First-principles data

At the B3LYP level, GaAlIn2O6 (Cm) shows a calculated bandgap of 3.7 eV.

According to PBE0, jadeite (NaAlSi2O6) (C2/c) has a calculated bandgap of 7.9 eV.

According to HSE06@PBE, SnHfO4 (P21212) has a calculated bandgap of 4.8 eV.

At the HSE level, AuScGe (110) (F-43m) (6.7 Å slab) shows a calculated bandgap of 0.0 eV.

At the HSE level, the (0001) surface of Sc2O3 (R-3c) (7.2 Å film) shows a calculated bandgap of 6.6 eV. Experiment gives bulk Sc2O3 (Ia-3) a band gap of 6.0 eV (approximate).

According to GGA-PBE, ordered AlP0.5As0.5 (11-20) (R3m) (11.9 Å slab) has a calculated bandgap of 1.1 eV.

According to DFT-LDA, ZrTiCN (110) (P4/mmm) (11.2 Å slab) has a calculated bandgap of 0.0 eV.

According to GGA-PBEsol, Ga3ScC3 (11-20) (P-6m2) (5.1 Å slab) has a calculated bandgap of 0.0 eV.

At the GGA-PBE level, ordered Mg0.25Cd0.75O (010) (Cm) (7.1 Å slab) shows a calculated bandgap of 1.1 eV.

At the GGA-PBE level, ferroelectric orthorhombic zirconium dioxide shows a calculated bandgap of 3.9 eV. In the lab, ZrO2 (phase not stated) shows a band gap of 5.8 eV.

At the GGA-PBE level, CsB3H3 (Fm-3m) shows a calculated bandgap of 4.3 eV.

At the HSE06@PBE level, the (110) surface of rubidium chloride (RbCl) (Pm-3m) (8.2 Å slab) shows a calculated bandgap of 5.4 eV. Experimentally, bulk RbCl (NaCl structure, Fm-3m) has a band gap of 8.35 eV.

At the GGA-PBEsol level, rhombohedral chromium(III) bromide shows a calculated bandgap of 1.3 eV. In the lab, CrBr3 (R-3) shows an optical gap of 1.48 eV (1.6 K, photoluminescence).

At the HSE level, the (11-20) surface of In2AlP3 (P3m1) (8.2 Å film) shows a calculated bandgap of 2.1 eV.

According to GGA-PBEsol, alpha-molybdenum digermanide (010) (5.2 Å slab) has a calculated bandgap of 0.0 eV. Experimentally, bulk MoGe2 (phase not stated) has a band gap of 0 eV (metallic, no gap).

According to r²SCAN, AlGaIn2Se4S2 (P1) has a calculated bandgap of 0.5 eV.

At the HSE level, SnGeSe2 (P4/mmm) (remark: doubtful: the step to a band edge, which was taken from another method's bands, may not hold here) shows a calculated bandgap of 0.0 eV.

According to GGA-PBE, the (11-20) surface of K4ZnP2 (R-3m) (5.7 Å film) has a calculated bandgap of 0.5 eV.

At the GGA-PBE level, the (0001) surface of beta-Sn3N4 (P63/m) (6.9 Å film) shows a calculated bandgap of 0.3 eV. In experiments on bulk Sn3N4 (γ, spinel, Fd-3m), the band gap is 1.6 eV (direct, approximate).

According to vdW-DF-cx, a (010) film of PtNiSi2 (about 11 Å thick (on the ordered crystal's own axes)) has a calculated bandgap of 0.0 eV.

According to WC, a two-dimensional (2D) nanosheet of molybdenum sulfide selenide (MoSeS) has a calculated bandgap of 1.5 eV.

At the GGA-PBE level, the (111) surface of L12 Fe3Pd (Pm-3m) (8.6 Å film) shows a calculated bandgap of 0.0 eV.

At the r2SCAN+D3(BJ) level, a two-dimensional (2D) nanosheet of Ga3Te2Se (Cm) (2-layer) shows a calculated bandgap of 1.5 eV. Experimentally, Ga3Te2Se (alloy, C2/m) has a band gap of 1.78 eV (nanostructure, room-temperature photoluminescence).

At the AM05 level, NbCuO3 (11-20) (R-3c) (5.1 Å slab) shows a calculated bandgap of 1.7 eV. Experiment gives bulk NbCuO3 (monoclinic, C2/m) a band gap of 2.0 eV.